| formula | space group | case | theory | remark | result | experiment |
|---|---|---|---|---|---|---|
| Nb$_{13}$W$_{3}$ | Amm2 | - | r²SCAN+D3(BJ)-ATM | - | density of electronic states g(E) within roughly 0.4 eV on either side of the Fermi level 1.135 states/eV per atom | - |
| Fe$_{5}$Si | P$\bar{3}$m1 | (10$\bar{1}$0) face, 13.6 Å film | HSE06 | doubtful: it includes the strain energy of another functional's geometry | surface formation energy 2.18 J/m^2 | - |
| Ta$_{5}$Mo$_{3}$ | P4/mmm | (110) face, 11.4 Å film | HSE06 | - | work function Φ 4.76 eV | - |
| BaCuSeF | P4/nmm | (100) face, 8.3 Å film | vdW-DF2 | - | ionisation energy 3.84 eV | BaCuSeF (P4/nmm): ionisation energy = 5.17 eV (film, XPS/UPS) |
| K$_{3}$NbO$_{2}$S$_{2}$ | Fmm2 | (110) face, 6.9 Å film | HISS | - | electron affinity 1.86 eV | - |
| tungsten molybdenum rhenium selenide (WMo2ReSe8) | Pm, #6 | isolated sheet, 1-layer-thick film | rev-vdW-DF2 | - | density of electronic states g(E) within roughly 0.2 eV on either side of the Fermi level 0.436 states/eV per atom | - |
| chalcopyrite ZnSiAs2 | I-42d | - | r²SCAN+rVV10 | - | calculated largest gap near E$_{F}$ 1.345 eV; calculated HOMO-LUMO gap 1.345 eV | band gap = 1.7 eV (chalcopyrite, 300 K, direct) |
| Zn$_{4}$Al | R$\bar{3}$m | (10$\bar{1}$1) face, 9.6 Å film | PBEsol | - | calculated electronic band gap 0.00 eV | - |
| CdZnSi$_{2}$As$_{4}$ | I$\bar{4}$ | Hg$_{Zn}$, 1 in 8 | r2SCAN | - | ΔE$_{sub}$ 0.90 eV | - |
| Zr$_{3}$TiVN$_{5}$ | Imm2 | - | PBEsol | not the ground state | magnetization M 0.11 μ_B/atom | - |
| Ta$_{2}$Nb$_{2}$Mn | I4/mmm | Ti$_{Ta}$, 1 in 10 | r2SCAN | - | unit-cell parameter a 3.162 Å; c-axis length 16.37 Å; ⟨d⟩ from the doped site to its 14 NNs 2.941 Å; ΔV$_{atom}$/V$_{atom}$ -0.363 % | - |
| AuGeTe4 | - | (100) film, about 10 Å thick (on the ordered crystal's own axes) | r2SCAN | - | work function Φ 4.96 eV | - |
| MoNiAu$_{2}$ | P4mm | (110) face, 5.8 Å film | HSE06 | - | work function Φ 4.62 eV | - |
| Hf3MnIr2 | P4/mmm | (110) surface, 4.6 Å film | HSE03 | - | calculated electronic band gap 0.00 eV | - |
| NbAu$_{2}$ | P6/mmm | Ti$_{Nb}$, 1 in 9 | LDA (VWN) | - | density of electronic states g(E) within roughly 0.4 eV on either side of the Fermi level 0.372 states/eV per atom | - |
| WPt$_{5}$ | Cmmm | V$_{Pt}$[0] (site 2 of 3), 36-atom cell, Pt-rich | HSE06 | doubtful: it includes the strain energy of another functional's geometry | formation energy 1.45 eV | - |
| Sc$_{3}$Zr | P$\bar{6}$m2 | Nb$_{Zr}$, 1 in 9 | r2SCAN | - | density of electronic states g(E) within roughly 0.4 eV on either side of the Fermi level 1.513 states/eV per atom | - |
| GeSb$_{2}$SeTe$_{3}$ | Pm | isolated sheet, 1 layer | LDA | doubtful: it includes the strain energy of another functional's geometry | formation energy per atom -0.09 eV atom⁻¹ | - |
| MgMnTeSe | Pmm2 | - | CAM-B3LYP | - | magnetization M 1.25 μ_B/atom | - |
| Al$_{3}$PAs$_{2}$ | C2 | - | MACE-MPA-0 (machine-learned potential) | - | Debye temperature from elastic constants 410.0 K | - |
| YRh$_{2}$Sn | I4/mmm | (100) face, 11.1 Å film | HSE06 | - | density of electronic states g(E) within roughly 0.2 eV on either side of the Fermi level 0.272 states/eV per atom | - |
| W$_{2}$IrPt | P4/mmm | (110) face, 3.9 Å film | HSE06 | doubtful | density of electronic states g(E) within roughly 0.2 eV on either side of the Fermi level 0.404 states/eV per atom | - |
| TiPtPd | Pnma | - | HSE06 | - | density of electronic states g(E) within roughly 0.4 eV on either side of the Fermi level 0.420 states/eV per atom | - |
| GaSbSe$_{2}$Te | P3m1 | - | r²SCAN+D3(BJ) | - | unit-cell parameter a 3.927 Å; c-axis length 9.695 Å; mass per unit volume 6.119 g/cc; mean nearest-neighbour distance 2.749 Å; mean Sb–neighbor distance (6 nearest neighbors) 2.943 Å | - |
| Al$_{4}$InP$_{2}$Sb$_{3}$ | Imm2 | - | SCAN+rVV10 | doubtful: it includes the strain energy of another functional's geometry | formation energy per atom -0.31 eV atom⁻¹ | - |
| IrAlO$_{4}$ | P2$_{1}$/c | - | MACE-MPA-0 (machine-learned potential) | - | V/N 10.2 Å³/atom | - |
| RhNiCu$_{2}$ | C2/m | (010) face, 6.4 Å film | PBEsol | - | work function Φ 4.69 eV | - |
| Li$_{4}$ZnN$_{2}$ | R$\bar{3}$m | (11$\bar{2}$0) face, 5.4 Å film | HSE06 | - | electron affinity 2.38 eV | - |
| ScInN$_{2}$ | Pmc2$_{1}$ | - | r2SCAN | - | directionally averaged hole effective mass (harmonic mean) 1.617 m_0; arithmetic mean of the Voigt and Reuss shear moduli 47.29 GPa; VRH Young's modulus 127.7 GPa; polycrystalline Poisson's ratio ν (Hill average) 0.350; polycrystalline longitudinal elastic wave velocity v$_{l}$ 6.279 km/s; v$_{t}$ (polycrystal) 3.018 km/s | - |
| SrRuIr$_{2}$Ga$_{4}$ | R$\bar{3}$m | Au$_{Ru}$, 1 in 4 | r2SCAN | - | ΔE$_{sub}$ 0.98 eV | - |
| Sc$_{3}$Ni$_{7}$B$_{2}$ | C2/m | V$_{Sc}$[0] (16-fold site), 36-atom cell, from the pure elements | PBEsol | - | formation energy 2.06 eV | - |
| Ti$_{4}$MoCu$_{3}$ | P4/mmm | Nb$_{Mo}$, 1 in 4 | r2SCAN | - | ΔE$_{sub}$ 0.55 eV | - |